| Crystal | Space group | Case | Functional | Volume [Å³/atom] | measured |
|---|---|---|---|---|---|
| Ni3Be2Sb2 | R-3m, rhombohedral | NM calculation | r²SCAN+rVV10 | 15.2 | - |
| KLiHgS2 | I-4m2 | - | HSE | 23.6 | - |
| CaC2-II | C2/c, monoclinic | - | HSE | 16.1 | CaC2 (P-1): volume = 16.32 Å³/atom (diffraction) |
| NaCoTiO4 | P21/m, monoclinic | - | r²SCAN+U | 11.4 | - |
| Fe2O3 | C2/m | - | PBE+U | 11.4 | Fe2O3 (R-3c): volume = 10.04 Å³/atom (diffraction) |
| PbLuAgF6 | P-6, hexagonal | - | PBE0 | 13.8 | - |
| PbAl2O4 | Amm2, orthorhombic | - | GGA-PBE | 14.2 | PbAl2O4 (P1): volume = 14.14 Å³/atom (diffraction) |
| CdZrO3 | R3c, rhombohedral | - | r²SCAN | 13.0 | - |
| IrPtSi | F-43m, cubic | - | GGA-PBE | 15.2 | - |
| Li3CuSe2 | Ibam, orthorhombic | - | r²SCAN | 18.6 | - |
| rhombohedral alite (Ca3SiO5) | - | - | r²SCAN | 13.6 | volume = 13.10 Å³/atom (diffraction) |
| PtAu7In2 | Cmmm, orthorhombic | NM calculation | r²SCAN | 17.9 | - |